formula  symmetry  functional  result  measured
Gd3WC7  Cmcm  PBE+U  lattice constant a 3.792 Å; lattice constant b 18.19 Å; lattice constant c 8.062 Å  -
cubic boron arsenide  F-43m  PBE0@PBE  theoretical band gap 2.45 eV  band gap = 1.82 eV (cubic (zinc blende), single crystal, 300 K, UV-visible absorption)